Computed values

Li8HfO6 (space group R-3, no. 148), +1.2% biaxial strain in the (0001) plane; DFT-PBEsol; atomic volume: 8.9 Å³ per atom
Sr2HfTiO6 (space group Amm2, no. 38); DFT-PBEsol; atomic volume: 13.0 Å³ per atom
Pt4Ni2Ge3 (space group Amm2); PET-OMat-S (machine-learned potential); atomic volume: 14.6 Å³ per atom
Pt3PdGeSi3 (space group Pm, no. 6), -1% uniaxial strain along [010]; DFT-PBEsol; atomic volume: 15.1 Å³ per atom
NbN (space group Fm-3m); revPBE; atomic volume: 10.9 Å³ per atom [experimental value: volume = 10.52 Å³/atom (diffraction)]
Sn2CGe (space group P-4m2, no. 115), at 6 GPa; PBE+D3(BJ)+SOC; atomic volume: 20.6 Å³ per atom
zirconium orthosilicate (ZrSiO4) (space group F-43m, no. 216); BLYP; atomic volume: 24.2 Å³ per atom [experimental value: ZrSiO4 (I41/amd): volume = 10.94 Å³/atom (diffraction)]
Bi2Al4O9 (space group Pbam), -1% biaxial strain in the (001) plane; DFT-PBEsol; atomic volume: 11.8 Å³ per atom [experimental value: unstrained Bi2Al4O9 (Pbam): volume = 11.87 Å³/atom (diffraction)]